Simulation summary

formula & symmetry & system & theory & result & experimental value \\
\hline
BaTiPb$_{2}$O$_{6}$ & No. 99 & - & r²SCAN & lattice constant a 4.002 Å; lattice constant c 9.190 Å; density 7.847 g/cm³; mean distance to the nearest neighbour 2.124 Å & - \\
Po$_{3}$AsP & No. 13 & +1.5% biaxial strain in the (100) plane & r2SCAN+D3(BJ) & lattice constant a 10.04 Å; lattice constant b 8.330 Å; lattice constant c 7.190 Å; density 8.099 g/cm³; mean distance to the nearest neighbour 2.787 Å; shortest distance from P to its first shell of neighbours 2.704 Å & - \\
TiNi$_{2}$Si$_{6}$ & No. 71 & -1% biaxial strain in the (010) plane & r²SCAN & lattice constant a 3.611 Å; lattice constant b 6.564 Å; lattice constant c 10.54 Å; density 4.437 g/cm³; mean distance to the nearest neighbour 2.375 Å; shortest distance from Si to its first shell of neighbours 2.323 Å & - \\
C$_{8}$H$_{5}$NiS$_{5}$ & No. 4 & at 3 GPa & r2SCAN+D3(BJ) & lattice constant a 5.530 Å; lattice constant b 7.387 Å; lattice constant c 11.19 Å; density 2.337 g/cm³; mean distance to the nearest neighbour 1.354 Å; shortest distance from Ni to its first shell of neighbours 2.047 Å & C8H5NiS5 (P21): a = 5.918, b = 7.933, c = 11.732 Å (293 K, X-ray diffraction, on the paper's own axes) \\
CoCuIn & No. 107 & at 12 GPa & r²SCAN & lattice constant a 2.970 Å; lattice constant c 8.778 Å; density 10.18 g/cm³; mean distance to the nearest neighbour 2.497 Å; shortest distance from Cu to its first shell of neighbours 2.444 Å; longest distance from Cu to its first shell of neighbours 3.139 Å & - \\
Zr$_{2}$TiCo$_{3}$Cu$_{6}$ & No. 69 & -0.8% biaxial strain in the (001) plane & r²SCAN & lattice constant a 4.976 Å; lattice constant b 8.155 Å; lattice constant c 15.24 Å; density 8.469 g/cm³; mean distance to the nearest neighbour 2.464 Å; shortest distance from Ti to its first shell of neighbours 2.449 Å & - \\
C$_{8}$H$_{18}$N$_{2}$O$_{4}$ & No. 12 & at 4 GPa & r2SCAN+D3(BJ) & lattice constant a 13.18 Å; lattice constant b 6.154 Å; lattice constant c 5.505 Å; density 1.573 g/cm³; mean distance to the nearest neighbour 1.114 Å; shortest distance from H to its first shell of neighbours 1.054 Å & C8H18N2O4 (C2/m): a = 13.17, b = 7.182, c = 5.798 Å (single crystal, 298 K, single-crystal X-ray diffraction, on the paper's own axes) \\
Zr$_{3}$Co$_{2}$PdAl$_{3}$ & No. 189 & - & r²SCAN & lattice constant a 6.974 Å; lattice constant c 3.478 Å; density 6.561 g/cm³; mean distance to the nearest neighbour 2.609 Å & - \\
Ta$_{3}$Ti$_{3}$WIr$_{5}$ & No. 35 & at 5 GPa & r²SCAN & lattice constant a 4.218 Å; lattice constant b 12.69 Å; lattice constant c 6.829 Å; density 16.64 g/cm³; mean distance to the nearest neighbour 2.641 Å; shortest distance from Ta to its first shell of neighbours 2.728 Å & - \\
Ti$_{2}$PtSiGe & No. 26 & - & r²SCAN & lattice constant a 3.828 Å; lattice constant b 6.309 Å; lattice constant c 6.297 Å; density 8.550 g/cm³; mean distance to the nearest neighbour 2.471 Å & - \\
C14H8S2 & P21/c & at 8 GPa & HSE06+D3 & lattice constant a 15.90 Å; lattice constant b 6.779 Å; lattice constant c 7.514 Å; density 1.977 g/cm³; mean distance to the nearest neighbour 1.208 Å; shortest distance from S to its first shell of neighbours 1.697 Å & - \\
Ga$_{5}$NAs$_{2}$Sb$_{2}$ & No. 160 & - & r²SCAN & lattice constant a 4.005 Å; lattice constant c 49.28 Å; density 5.502 g/cm³; mean distance to the nearest neighbour 2.349 Å & - \\
Mn$_{6}$ZnGeN$_{2}$ & No. 123 & - & GGA-PBEsol & lattice constant a 3.723 Å; lattice constant c 7.457 Å; density 7.965 g/cm³; mean distance to the nearest neighbour 2.009 Å & - \\
ordered Mg$_{1.5}$Zn$_{0.5}$Au & No. 65 & - & r²SCAN & lattice constant a 4.480 Å; lattice constant b 13.51 Å; lattice constant c 3.432 Å; density 8.507 g/cm³; mean distance to the nearest neighbour 2.798 Å; shortest distance from Au to its first shell of neighbours 2.773 Å & - \\
Mg$_{2}$Cd$_{2}$ZnSe$_{5}$ & No. 160 & - & r²SCAN & lattice constant a 3.909 Å; lattice constant c 47.99 Å; density 5.755 g/cm³; mean distance to the nearest neighbour 2.742 Å & - \\
HgGe$_{2}$SnS$_{4}$ & No. 65 & - & r²SCAN & lattice constant a 7.778 Å; lattice constant b 11.13 Å; lattice constant c 3.932 Å; density 5.782 g/cm³; mean distance to the nearest neighbour 2.763 Å & - \\
Ti$_{4}$CoNi$_{3}$Si$_{4}$ & No. 6 & -4.5% uniaxial strain along [010] & r²SCAN & lattice constant a 6.221 Å; lattice constant b 3.478 Å; lattice constant c 7.068 Å; density 5.851 g/cm³; mean distance to the nearest neighbour 2.354 Å; shortest distance from Ti to its first shell of neighbours 2.543 Å & - \\
CoPd$_{2}$NiGe$_{8}$ & No. 5 & - & r²SCAN & lattice constant a 5.884 Å; lattice constant b 11.18 Å; lattice constant c 5.810 Å; density 7.919 g/cm³; mean distance to the nearest neighbour 2.510 Å; β of the conventional cell 90.13 ° & - \\
MnNi$_{10}$ & No. 12 & +3.6% uniaxial strain along [010] & GGA-PBEsol & lattice constant a 12.40 Å; lattice constant b 3.605 Å; lattice constant c 5.434 Å; density 9.097 g/cm³; mean distance to the nearest neighbour 2.418 Å; shortest distance from Mn to its first shell of neighbours 2.433 Å & - \\
PdS$_{6}$Br$_{2}$ & No. 2 & -1% uniaxial strain along [001] & r2SCAN+rVV10 & lattice constant a 4.283 Å; lattice constant b 7.242 Å; lattice constant c 7.623 Å; density 3.593 g/cm³; mean distance to the nearest neighbour 2.177 Å; shortest distance from S to its first shell of neighbours 2.041 Å & - \\
SrSc2HfO6 & P4/mmm & - & HSE & lattice constant a 3.925 Å; lattice constant c 8.096 Å; density 6.018 g/cm³; mean distance to the nearest neighbour 2.121 Å & - \\
MoCo2Pt & I4/mmm & at 10 GPa & GGA-PBEsol & lattice constant a 4.188 Å; lattice constant c 5.546 Å; density 13.96 g/cm³; mean distance to the nearest neighbour 2.512 Å; shortest distance from Mo to its first shell of neighbours 2.512 Å; longest distance from Mo to its first shell of neighbours 2.961 Å & - \\
PdIn$_{2}$F$_{5}$ & No. 123 & +1% biaxial strain in the (001) plane & r²SCAN & lattice constant a 5.998 Å; lattice constant c 4.224 Å; density 4.710 g/cm³; mean distance to the nearest neighbour 2.241 Å; shortest distance from F to its first shell of neighbours 1.964 Å; longest distance from F to its first shell of neighbours 2.112 Å & - \\
La$_{2}$RhPt$_{3}$Sn$_{4}$ & No. 115 & at 4 GPa & r²SCAN & lattice constant a 4.511 Å; lattice constant c 10.72 Å; density 10.97 g/cm³; mean distance to the nearest neighbour 2.783 Å; shortest distance from Rh to its first shell of neighbours 2.631 Å; longest distance from Rh to its first shell of neighbours 2.631 Å & - \\